compound & space group & case & experiment & theory & remark & result \\
\hline
VTaO₅ & Pm, no. 6 & - & - & GGA-PBE & - & a-axis lattice constant 3.846 angstrom; unit-cell parameter b 3.687 angstrom; c-axis length 6.544 angstrom; density 5.694 g/cm3; mean NN distance 1.832 angstrom; conventional unit cell angle β 101.5 deg \\
AlPO₄ & I4̄, no. 82 & - & AlPO4 (phase not stated): optical gap = 8.1 eV & GGA-PBEsol & - & computed electronic band gap 5.7 eV \\
Mg₃S₂Se & P3m1, no. 156 & - & - & PET-OMat-S (machine-learned potential) & - & E_form -1.4 eV/atom \\
AgLi₃ & P6₃/mmc, no. 194 & - & - & GGA-PBEsol & - & elastic modulus C33 58.19 GPa; elastic modulus C44 13.46 GPa; Poisson's ratio ν_H in the Hill approximation 0.278; longitudinal sound speed in the polycrystalline material 3.755 km s⁻¹; v_t (polycrystal) 2.082 km s⁻¹; θ_D^el 272.1 K \\
AlLuO₃ & R32, no. 155 & - & - & GGA-PBEsol & - & E_form -3.3 eV/atom \\
CuAu-ordered GaInP₂ & - & - & GaInP2 (alloy, F-43m): electron mass = 0.092 m_e (film, optically detected cyclotron resonance) & GGA-PBEsol & - & average electron effective mass 0.08 m_e \\
rhombohedral TiBaO₃ & R3m, no. 160 & -1.5% [0001] uniaxial strain & unstrained TiBaO3 (tetragonal, P4mm): smallest direct gap = 3.05 eV (single crystal, 298 K, from k^2 extrapolation, optical absorption edge) & GW (G0W0@PBE) & - & computed lowest direct bandgap 3.874 eV \\
NiMnP₂S₆ & C2, no. 5 & (001) biaxial strain, ε = +2.4% & - & rev-vdW-DF2 & - & distance from S to its farthest first-shell neighbor 2.064 angstrom; strain along the (001) plane normal -1.045 % \\
PbSiO₄ & Cmmm, no. 65 & fixed HfSiO₄ cell & - & GGA-PBEsol & doubtful & ⟨ε_∞⟩ 5.255 \\
TiIn₂MnO₆ & P6̄m2, no. 187 & - & - & revPBE & - & net magnetization 0.4 μ_B/atom \\
NiFeRu₂ & C2/m, no. 12 & (001) biaxial strain, ε = +2.4% & - & GGA-PBEsol & - & a-axis lattice constant 8.628 angstrom; unit-cell parameter b 2.654 angstrom; c-axis length 4.445 angstrom; density 10.55 g/cm3; mean NN distance 2.567 angstrom; min. Fe–1NN distance 2.560 angstrom \\
IrLiCs₂C₆N₆ & Fm3̄m, no. 225 & (001) biaxial strain, ε = +2.4% & - & GGA-PBEsol & - & elastic strain energy 2.884 meV/atom; mean biaxial stress (tension positive) 1.050 GPa \\